Simulation summary

At the r2SCAN meta-GGA level, rhombohedral O6PbSc2Ti (space group R32) shows a volume per atom of 12.8 Å³/atom.

Experiment gives unstrained O5Ta2 (Pmmm) a volume of 12.73 Å³/atom (diffraction). At the PET-OMat-S+D3(BJ) (machine-learned potential) level, orthorhombic O5Ta2 (space group Cmmm) (uniaxial strain ε = +4.5% along [001]) shows a volume per atom of 14.6 Å³/atom.

At the MACE-MPA-0 (machine-learned potential) level, hexagonal Al3C5Ta3 (space group P63/mmc) (uniaxial strain ε = +0.5% along [1-100]) shows a volume per atom of 11.3 Å³/atom.

According to DFT (PBEsol), tetragonal Al8Cu2NiTi (space group P422) has a volume per atom of 15.1 Å³/atom.

According to SevenNet-0 (machine-learned potential), orthorhombic Pt3Si2Zn3 (space group Pmmm) (4 GPa) (remark: doubtful: it relaxed to a cell whose proportions differ from the given one's by over 8%) has a volume per atom of 14.3 Å³/atom.

At the PET-OMAD-S+D3(BJ) (machine-learned potential) level, trigonal CdI4Pb (space group P3m1) ((0001) biaxial strain, ε = +3.6%) shows a volume per atom of 36.0 Å³/atom.

According to PET-OMat-S (machine-learned potential), tetragonal BCCo4 (space group I422) has a volume per atom of 8.5 Å³/atom.

According to DFT-LDA, tetragonal OPb2Se (space group P-4m2) has a volume per atom of 22.9 Å³/atom.